Computed values

Compound	Space group	Case	Method	Remark	Result	observed
Ru2CaSr3O9	P21/c, monoclinic	-	r²SCAN0	not the ground state	calculated maximum gap around the Fermi energy 3.230 eV; calculated electronic gap between occupied and empty levels 3.230 eV; maximum site-projected spin moment 1.810 μ_B	ordered moment 1.77 μB (for Ru, 1.5 K, neutron powder diffraction)
La2YScO6	P-6m2	-	PBEsol	-	electron effective mass 0.53 m_e	-
Ni4Nb	Imma, orthorhombic	(001) face, d_slab = 6.1 Å	LDA	-	DOS near EF (about ±0.2 eV) 1.134 states/eV per atom	-
Ag8Ge	-	(100) film, thickness ≈ 9 Å	PBEsol	-	DOS near EF (about ±0.2 eV) 0.276 states/eV per atom	-